FeP2 (I4/mcm)
functional: PET-OMat-S (machine-learned potential)
remark: without LO-TO splitting
highest zone-center phonon: 402 cm⁻¹

Zn5SeTe4 (I-4)
functional: Stillinger-Weber (force field)
remark: without LO-TO splitting
highest zone-center phonon: 304 cm⁻¹

IrRhAgGa (F-43m), keeping the IrRhZnGa lattice
functional: r2SCAN
remark: without LO-TO splitting
highest zone-center phonon: 257 cm⁻¹

CsZnP (P6_3/mmc)
functional: PBEsol
remark: without LO-TO splitting
highest zone-center phonon: 315 cm⁻¹

Rb2SCl6 (Fm-3m)
functional: PBEsol+D3(BJ)
remark: without LO-TO splitting
highest zone-center phonon: 360 cm⁻¹

Sr2RuAlO6 (Fm-3m)
functional: MACE-MPA-0 (machine-learned potential)
remark: not the ground state; without LO-TO splitting
highest zone-center phonon: 733 cm⁻¹

ScLiZnAl (F-43m)
functional: HSE06
remark: without LO-TO splitting
highest zone-center phonon: 406 cm⁻¹

alpha-WO3 (P4/ncc), +3% uniaxial deformation along [110], cell otherwise fixed
functional: PBEsol
remark: without LO-TO splitting
highest zone-center phonon: 1062 cm⁻¹

HfPbSe3Te (P3m1), (0001) in-plane biaxial strain of +1.6%
functional: r2SCAN+D3(BJ)
remark: without LO-TO splitting
highest zone-center phonon: 197 cm⁻¹

TlBr2I (P6_3/mmc)
functional: LDA
remark: without LO-TO splitting
highest zone-center phonon: 209 cm⁻¹

ZnO (P3m1)
functional: PET-OMat-S (machine-learned potential)
remark: without LO-TO splitting
highest zone-center phonon: 520 cm⁻¹
measured: ZnO (P63mc): highest zone-centre phonon = 552 cm⁻¹ (the silent B1 mode, at 10 K, by inelastic neutron scattering, on a single crystal)

Ti2SSeTe2 (Pm), keeping the Hf2SSeTe2 lattice
functional: r2SCAN+D3(BJ)
remark: without LO-TO splitting
highest zone-center phonon: 301 cm⁻¹